DFT results

DFT (r2SCAN) predicts that V2WS4 [P-1, #2] (remark: the magnetic order is undecided) has a maximum local moment m_max of 2.14 μ_B, a volume magnetization μ0M of 0.14 T, an abs(P(EF)) of 1 % and an energy by which FM order is favored over the best competing order of -43 meV per magnetic atom.

r2SCAN+U predicts that Ti3W2O10 [P21/c, #14] has a maximum local moment m_max of 0.87 μ_B and a volume magnetization μ0M of 0.00 T.

DFT (r2SCAN) predicts that SrLaSc3RuSn2 [P4mm, #99] (remark: the magnetic order is undecided) has a maximum local moment m_max of 0.21 μ_B, a volume magnetization μ0M of 0.04 T, an abs(P(EF)) of 1 % and an energy by which FM order is favored over the best competing order of 1 meV per magnetic atom.

r2SCAN+U predicts that AgMo3O10 [P-4m2, #115] has a maximum local moment m_max of 0.47 μ_B, a volume magnetization μ0M of 0.00 T and an energy by which FM order is favored over the best competing order of -9 meV per magnetic atom.

DFT (r2SCAN) gives Cu2VBr5 [I4/m, #87] a maximum local moment m_max of 2.20 μ_B, a volume magnetization μ0M of 0.12 T, an abs(P(EF)) of 100 % and an energy by which FM order is favored over the best competing order of 42.7 meV per magnetic atom.

r2SCAN+U predicts that Ni3Si4O12 [P-1, #2] has a maximum local moment m_max of 1.73 μ_B, a volume magnetization μ0M of 0.00 T and an energy by which FM order is favored over the best competing order of -12 meV per magnetic atom.

DFT (r2SCAN) gives ZrVNi4 [F-43m, #216] (remark: the magnetic order is undecided) a maximum local moment m_max of 2.19 μ_B, a volume magnetization μ0M of 0.00 T, an abs(P(EF)) of 0.00 % and an energy by which FM order is favored over the best competing order of -2 meV per magnetic atom.

DFT (r2SCAN) gives Ti3O5 [C2/m] a maximum local moment m_max of 0.23 μ_B, a volume magnetization μ0M of 0.00 T, an abs(P(EF)) of 0.00 % and an energy by which FM order is favored over the best competing order of -4 meV per magnetic atom.

DFT (r2SCAN) gives KNa7GdGa5Ge6O24(BH4)2 [P1, #1] (remark: the magnetic order is undecided) a maximum local moment m_max of 6.79 μ_B, a volume magnetization μ0M of 0.10 T and an energy by which FM order is favored over the best competing order of 0.0 meV per magnetic atom.

DFT (r2SCAN) gives CoNi3Pt2 [P2/m, #10] a maximum local moment m_max of 2.12 μ_B, a volume magnetization μ0M of 0.82 T, an abs(P(EF)) of 64 % and an energy by which FM order is favored over the best competing order of 21 meV per magnetic atom.

DFT (r2SCAN) gives Ag3V4O12 [C2/m, #12] (remark: the magnetic order is undecided) a maximum local moment m_max of 0.38 μ_B, a volume magnetization μ0M of 0.00 T and an energy by which FM order is favored over the best competing order of -0.4 meV per magnetic atom.

r2SCAN+U predicts that KBa8Cu3(AsO4)7(SO4) [P1, #1] (remark: the magnetic order is undecided) has a maximum local moment m_max of 0.71 μ_B, a volume magnetization μ0M of 0.01 T and an energy by which FM order is favored over the best competing order of -5.8 meV per magnetic atom.

DFT (r2SCAN) gives LiSr2IrO6 [I4/m] (remark: the magnetic order is undecided) a maximum local moment m_max of 0.72 μ_B, a volume magnetization μ0M of 0.00 T and an energy by which FM order is favored over the best competing order of -2 meV per magnetic atom.

DFT (r2SCAN) gives V4Ni12Cu3Zn [P4mm] a maximum local moment m_max of 1.01 μ_B, a volume magnetization μ0M of 0.00 T, an abs(P(EF)) of 0.00 % and an energy by which FM order is favored over the best competing order of -15 meV per magnetic atom.

DFT (r2SCAN) gives post-perovskite CaIrO3 (remark: the magnetic order is undecided) a maximum local moment m_max of 0.41 μ_B, a volume magnetization μ0M of 0.00 T and an energy by which FM order is favored over the best competing order of -2 meV per magnetic atom. As measured, it has a saturation moment per atom of 0.008 μB (polycrystal, 5 K, SQUID magnetometry).

DFT (r2SCAN) gives PtIr2O6 [P42/mnm, #136] a maximum local moment m_max of 0.28 μ_B, a volume magnetization μ0M of 0.17 T, an abs(P(EF)) of 16 % and an energy by which FM order is favored over the best competing order of 4 meV per magnetic atom.